Calculated properties

| crystal | space group | case | theory | longitudinal sound velocity vl (polycrystalline) [km/s] | vt (polycrystal) [km/s] | Debye temperature from elastic wave velocities [K] | observed |
|---|---|---|---|---|---|---|---|
| lithium zinc phosphide | F-43m | - | PET-OMAD-S (machine-learned potential) | 6.105 | 3.791 | 502.3 | - |
| CdO | Fm-3m | - | PBE | 4.869 | 2.359 | 330.1 | Debye temperature = 255 K (NaCl type, 298 K, diffraction, X-ray Debye-Waller factors) |
| B1 sodium fluoride | - | - | PBE | 5.635 | 3.330 | 466.0 | longitudinal speed of sound = 5.67 km/s (298 K), transverse speed of sound = 3.34 km/s (rock salt, polycrystal), Debye temperature = 492 K (NaCl structure, 298 K, from elastic constants) |
| AgCuSn | F-43m | - | PET-OMat-S (machine-learned potential) | 3.587 | 1.568 | 194.9 | - |
| CdZn2Ba3 | P-3m1 | - | PBEsol | 2.907 | 1.713 | 175.9 | - |
| In2PtLi | Fm-3m | - | PET-OMAD-S (machine-learned potential) | 3.553 | 1.630 | 211.6 | - |
| Al2BP3 | Imm2 | - | PBEsol | 8.565 | 4.941 | 633.4 | - |
| rock-salt lead sulphide | - | - | LDA | 3.741 | 2.089 | 236.6 | longitudinal speed of sound = 3.46 km/s (NaCl type), transverse speed of sound = 1840 m/s, or 1.84 km/s (cubic, 298 K), Debye temperature = 227 K (200 K, calorimetric) |
| α-calcium metal | - | at 3 GPa | PET-OMAD-S (machine-learned potential) | 4.551 | 2.306 | 234.8 | Ca (Fm-3m) at ambient pressure: longitudinal speed of sound = 4.39 km/s; Ca (fcc, Fm-3m) at ambient pressure: Debye temperature = 230 K; Ca (α (Cu type, fcc), Fm-3m) at ambient pressure: transverse speed of sound = 2210 m/s |
| pyrite-type nickel diarsenide | Pa-3 | - | PET-OMAD-S (machine-learned potential) | 5.115 | 2.687 | 358.1 | - |
| CoCuAl2 | Fm-3m | - | PET-OMAD-S (machine-learned potential) | 6.132 | 3.058 | 446.4 | - |
| elpasolite Cs2NaScF6 | Fm-3m | - | PET-OMAD-S (machine-learned potential) | 3.875 | 2.167 | 279.3 | - |
| Al3SrBa2Ge3H3 | R3 | - | PBEsol | 4.790 | 2.969 | 358.8 | - |
| TiSiRu2 | P4/mmm | - | PBEsol | 7.123 | 3.956 | 556.8 | - |
| TaRuSb | F-43m | - | PET-OMAD-S (machine-learned potential) | 4.797 | 2.226 | 279.1 | - |
| c-boron monophosphide | - | - | LDA | 11.43 | 7.414 | 1078 | Debye temperature = 985 K |
| rock-salt calcium sulphide | - | - | PBE | 6.530 | 3.914 | 451.6 | - |
| rock-salt silver(I) chloride | Fm-3m | - | LDA | 3.632 | 1.194 | 151.1 | longitudinal speed of sound = 3.114 km/s (rock salt, 295 K, Hill average of single-crystal elastic constants, ultrasonic pulse), transverse speed of sound = 1.206 km/s (rock salt, 300 K, Hill average of single-crystal constants, ultrasonic pulse), Debye temperature = 180 K (calorimetric, Debye fit near T = 0.3 theta) |
| pyrite-type iron diselenide | - | - | PBEsol | 6.207 | 3.829 | 505.8 | FeSe2 (Pnnm): Debye temperature = 366 K (calorimetric) |
| 2H-SiC | P63mc | +0.8% biaxial strain in the (11-20) plane | PBEsol | 11.96 | 7.579 | 1134 | unstrained SiC (3C, F-43m): Debye temperature = 1200 K; unstrained SiC (phase not stated): longitudinal speed of sound = 11400 m/s (ceramic, sintered plate, average of nine points, ultrasonic pulse-echo), transverse speed of sound = 7750 m/s, or 7.75 km/s (ceramic, ultrasonic pulse-echo) |
| NbW3 | Fm-3m | - | PBEsol | 5.277 | 2.800 | 369.3 | - |
| K2Te | Fm-3m | -1% biaxial strain in the (001) plane | PBEsol | 3.085 | 1.630 | 154.3 | - |
| AlBAs2 | P-4m2 | (001)-plane biaxial strain: +2% | PBEsol | 6.272 | 3.775 | 470.5 | - |
| β-trilithium nitride | - | -1.5% uniaxial deformation along [1-100] | PBEsol | 8.891 | 5.345 | 867.4 | unstrained Li3N (alpha, hexagonal, P6/mmm): Debye temperature = 670 K (single crystal, calorimetric, heat-pulse relaxation calorimetry) |